First-principles data

The (11-20) surface of Cs2O [R-3m] (10.7 Å film) was studied in DFT (r2SCAN), where its E_vac − E_VBM equals 2.02 eV.
Within DFT (PBEsol), the (010) ZrTi2N3 surface [Immm] (8.7 Å thick layer) is found to have a density of electronic states g(E) within roughly 0.2 eV on either side of the Fermi level of 0.467 states/eV per atom.
Within DFT (PBE), Cd substituting for In in chalcopyrite CuInSe2 [I-42d] (1 in 8) is found to have a lattice constant a of 5.849 Å, a unit cell dimension c of 11.86 Å, an average distance from the impurity site to the 4 nearest atoms of 2.670 Å and a ΔV/V (per-atom volumes) of -0.332 %.
the (001) 2-manganese tetraphosphide surface (9.8 Å thick layer) was studied in DFT (PBE) (remark: doubtful: the gap is so narrow that the bands may be crossed or inverted), where its computed E_gap equals 0.06 eV. Measurements on bulk MnP4 (monoclinic 8-layer (8L), C2/c) find a band gap of 0.28 eV (single crystal, thermal gap, twice the resistivity activation energy, resistivity vs temperature).
Within DFT-LDA, Pt3PdGeSi3 [Pm] (remark: doubtful: it includes the strain energy of another functional's geometry) is found to have an E_f of -0.65 eV atom⁻¹.
ordered Mg0.5Zn0.5O [P4/mmm] was studied in DFT-LDA, where its V/N equals 9.2 Å3/atom.
indium monosulfide (InS) [P-6m2] was studied in PBE+D3(BJ), where its V/N equals 26.0 Å3/atom. In the lab, InS (Pnnm) shows a volume of 23.29 Å³/atom (diffraction).
SiGeO4 [P21] was studied in DFT (PBEsol), where its lattice constant a equals 4.975 Å, its lattice constant b equals 8.446 Å, its unit cell dimension c equals 5.095 Å, its density equals 2.927 g/cc, its average nearest-neighbor distance equals 1.640 Å and its β (conventional cell) equals 119.2 deg.
the (100) SrNi2Ge2 surface [I4/mmm] (4.2 Å thick layer) was studied in DFT (PBE), where its density of electronic states g(E) within roughly 0.2 eV on either side of the Fermi level equals 0.619 states/eV per atom.
the (100) LaSi2TaO8 surface [I-4m2] (10.4 Å thick layer) was studied in DFT (PBE), where its average nearest-neighbor distance equals 1.740 Å, its separation of the film's two opposite outermost atomic planes equals 9.322 Å and its minimum distance between any two atoms equals 1.597 Å.
the (0001) ordered Sn0.5Ge0.5 surface [R-3m] (slab thickness 7.1 Å, H-passivated) was studied in DFT-LDA (remark: doubtful: it includes the strain energy of another functional's geometry), where its γ (relative to bulk and molecular H2) equals 0.402 J m⁻².
Within DFT (PBEsol), a neutral Se vacancy in ThGeSe [I4/mmm] (30-atom cell, from the pure elements) is found to have an E_f of 4.07 eV.